| crystal | space group | case | method | remark | result | observed |
|---|---|---|---|---|---|---|
| PbSrPBr | R3m | - | r2SCAN meta-GGA | doubtful | harmonic mean of the directional hole effective masses 0.836 mₑ | - |
| Mn2Pt2PdNi | P4mm | - | DFT-LDA | doubtful: it relaxed to a cell whose proportions differ from the given one's by over 8% | average volume per atom 12.6 A^3/atom | - |
| Sc2Fe17 | R-3m | on the lattice of Y2Fe17 | HSE06 hybrid DFT | - | D(E) averaged from about 0.4 eV below to about 0.4 eV above E_F 0.354 states/eV per atom; electron spin polarization in an energy window around E_F -40.17 %; largest atomic spin magnetic moment 3.058 μB | - |
| BaCaAl2O5 | Cm | on the lattice of SrCaAl2O5 | DFT (PBEsol) | - | mean NN distance 1.938 Å; average distance from the Ba site to its 8 nearest neighbors 2.652 Å | - |
| cadmium telluride (CdTe) | R-3m | - | HSE12s | - | theoretical energy band gap 1.39 eV | CdTe (zincblende, F-43m): band gap 1.56 eV (300 K) |
| TiSn2S4Se2 | P-3m1 | - | TM | doubtful: it includes the strain energy of another functional's geometry | enthalpy of formation -0.77 eV/atom | - |
| GaS2 | P-1 | - | RPA@r2SCAN | - | enthalpy of formation -0.69 eV/atom | - |
| Ca4PdS6 | R-3c | - | DFT (PBEsol) | - | lowest optical-branch frequency at the BZ center (negative for an imaginary mode) 39.52 cm^-1 | - |
| MgZn4SSe4 | I-4m2 | - | r2SCAN meta-GGA | - | electron effective mass m* 0.16 mₑ | - |
| silver aluminum telluride (AgAlTe2) | I-42d | +3% biaxial strain in the (100) plane, other dimensions held | mBJ | - | harmonic mean of the directional hole effective masses 0.514 mₑ | - |
| magnesium orthotitanate (Mg2TiO4) | Imma | - | HSE06 hybrid DFT | - | theoretical energy band gap 5.19 eV | - |
| TaAs | I41md | +5.4% shear strain between [110] and [001] | r2SCAN meta-GGA | - | mean NN distance 2.586 Å; minimum first-shell distance around Ta 2.586 Å; d_max from Ta to its first coordination shell 2.640 Å | - |
| carbon dioxide (CO2) | P4_2/mnm | started as P42/mnm | GW (G₀W₀@HSE06) | - | theoretical energy band gap 10.99 eV | - |
| Au3Cu2 | R-3m | on the lattice of Pd3Cu2 | DFT-LDA | - | theoretical energy band gap 0.00 eV | - |
| BiNiO3 | Imma | - | SCAN | - | net spin moment 0.20 Bohr magnetons per atom | - |
| PbPtO4 | I4_1md | - | B3PW91 | - | theoretical energy band gap 2.23 eV | - |
| cubic perovskite strontium stannate | - | -1.5% biaxial strain in the (111) plane | CHGNet 0.3.0 (machine-learned potential) | - | average volume per atom 13.7 A^3/atom | unstrained SrSnO3 (Pnma): volume 13.07 Å³/atom (diffraction) |
| Co2FeSi | Fm-3m | +1.8% shear strain between [001] and [110] | r2SCAN meta-GGA | - | D(E) averaged from about 0.2 eV below to about 0.2 eV above E_F 0.149 states/eV per atom; electron spin polarization in an energy window around E_F 80.62 %; largest atomic spin magnetic moment 3.183 μB | unstrained Co2FeSi (L2_1 full Heusler, Fm-3m): ordered moment 2.6 μB (for Fe, 300 K, XMCD at L2) |
| WRu | Imma | - | optB86b-vdW | doubtful: it includes the strain energy of another functional's geometry | enthalpy of formation 0.25 eV/atom | - |
| Sr2AgO2I | R-3m | on the lattice of Sr2AgO2Br | HSE06 hybrid DFT | - | theoretical energy band gap 3.76 eV | - |
| MgCdS2 | P3m1 | on the lattice of MgZnS2 | evGW0@r2SCAN | - | theoretical energy band gap 3.99 eV | - |
| MgZnS2 | Pmc2_1 | - | DFT (PBEsol) | - | harmonic mean of the directional hole effective masses 0.553 mₑ | - |
| indium niobate (InNbO4) | P-1 | - | HSE06 hybrid DFT | - | average volume per atom 11.5 A^3/atom | InNbO4 (P2/c): volume 11.96 Å³/atom (diffraction) |
| GST124 (GeSb2Te4) | - | sheet, -2% uniaxial strain along a shortest lattice vector | r2SCAN meta-GGA | doubtful: the k-points may have missed a band edge, or a crossing of bands | E_vac − E_CBM 4.62 eV | - |
| tin telluride (SnTe) | Pnma | +0.8% biaxial strain in the (100) plane | HSE06 hybrid DFT | - | theoretical min. direct gap 0.988 eV | unstrained SnTe (Fm-3m): band gap 0.18 eV |
| BaOsGeO6 | P-31c | - | GW (G₀W₀@HSE06) | - | theoretical energy band gap 2.22 eV | - |
| Sc4ZrN | C2/c | - | r2SCAN meta-GGA | - | average distance from the N site to its 6 nearest neighbors 2.240 Å | - |
| Fe6Cu3PdNi2 | P4/mmm | -2.25% biaxial strain in the (001) plane, other dimensions held | HISS | - | theoretical energy band gap 0.00 eV | - |
| CsAg2TlSe2 | P-3m1 | - | GAM | - | elastic Debye temperature θ_D 142.9 K | - |
| AuRhO2 | P6_3/mmc | - | r2SCAN meta-GGA | - | G_VRH 50.48 GPa; Hill-averaged Young's modulus 139.1 GPa; C11 250.0 GPa; C12 120.3 GPa; C13 157.1 GPa | - |
| FeCo2Ir2ZnGa2 | P4mm | - | rVV10 | doubtful: it includes the strain energy of another functional's geometry | enthalpy of formation -0.20 eV/atom | - |
| C3H5I5NNb | Pna2_1 | - | r2SCAN+D3(BJ) | doubtful | electron effective mass m* 3.74 mₑ | - |